Calculated properties

When SrO [P63/mmc] (+1% biaxial strain in the (11-20) plane) is calculated with rigid-ion Morse (force field), the volume is 17 Å^3/atom. Experimentally, unstrained SrO (Fm-3m) has a volume of 14.99 Å³/atom (diffraction).

When MgScPd2 [Cmmm] is calculated with PET-MAD-S 1.6 (machine-learned potential), the bulk modulus B_0 is 88 GPa.

When hexagonal ScAlO₃ [P6₃/mmc, no. 194] is calculated with WC, the electron effective mass is 0.74 m_0.

We ran HSE06+BSE on cubic Kr [Fm3̄m, no. 225] (at a pressure of 8 GPa) and found that its median photon energy hν for optical transitions is 11.10 eV.